Nb (Fddd) by GFN1-xTB (tight binding) (remark: doubtful: it relaxed to a cell whose proportions differ from the given one's by over 8%) → volume 20 Å³/atom; vs measured: Nb (Im-3m): volume = 18.56 Å³/atom (diffraction)